First-principles data

With HSE06+D3, we obtain for C15 HfV$_2$ a formation energy from the elements of 0.0 eV/atom.
With HSE06 hybrid DFT, we obtain for Li$_2$In$_2$GeS$_6$ [Cc, no. 9] a formation energy from the elements of -0.9 eV/atom.
With r2SCAN meta-GGA, we obtain for ZrPd [Cmcm] a formation energy from the elements of -0.7 eV/atom. Measurements on ZrPd (Cm) find a formation enthalpy of -122.6 kJ/mol (high-temperature mixing calorimetry at 1400 K).
Calculations on Ca$_3$Ga$_3$TaSi$_2$O$_{14}$ [P321, no. 150] with r2SCAN+D4 yield a formation energy from the elements of -2.9 eV/atom.
With revPBE, we obtain for hexagonal InGaO$_3$ a formation energy from the elements of -1.5 eV/atom.
With optB86b-vdW, we obtain for chalcopyrite MnGeP$_2$ a formation energy from the elements of -0.1 eV/atom.
Calculations on Cu12Sb4S13 [I-43m] with BLYP yield a formation energy from the elements of -0.3 eV/atom. Experimentally, Cu12Sb4S13 (I-43m) has a formation enthalpy of -929.8 kJ/mol (powder, 298 K, EMF with a Cu+ solid electrolyte).
With r2SCAN0, we obtain for Li$_3$Al$_2$ [R$\bar{3}$m, no. 166] a formation energy from the elements of -0.2 eV/atom.
With revPBE, we obtain for monoclinic TlGaSe$_2$ (remark: it relaxed far from the starting structure) a formation energy from the elements of -0.6 eV/atom.
With DFT (PBEsol), we obtain for CdCl2-type NiCl$_2$ a formation energy from the elements of -0.7 eV/atom. As measured, it has a formation enthalpy of -305 kJ/mol (trigonal, 298 K).
With BEEF-vdW, we obtain for Ni$_3$B [Pnma, no. 62] a formation energy from the elements of -0.2 eV/atom. When it is measured, the formation enthalpy is -88.9 kJ/mol (orthorhombic, 298 K).
Calculations on tetragonal Na3PS4 [P-421c] with B3LYP yield a formation energy from the elements of -1.0 eV/atom.
With MS2, we obtain for CuCd(SeO$_3$)$_2$ [P2$_1$/c, no. 14] a formation energy from the elements of -0.9 eV/atom.
Calculations on BaFeF$_4$ [Cmc2$_1$, no. 36] with HSE06+D3 yield a formation energy from the elements of -3.4 eV/atom.
Calculations on Na$_2$Ti$_6$O$_{13}$ [C2/m, no. 12] with revPBE+D3 yield a formation energy from the elements of -2.8 eV/atom. Measurements on it find a formation enthalpy of -6320 kJ/mol (powder, 298.15 K, hydrofluoric acid solution calorimetry).
With BEEF-vdW, we obtain for Cs2CuCl4 [Pnma] a formation energy from the elements of -1.6 eV/atom.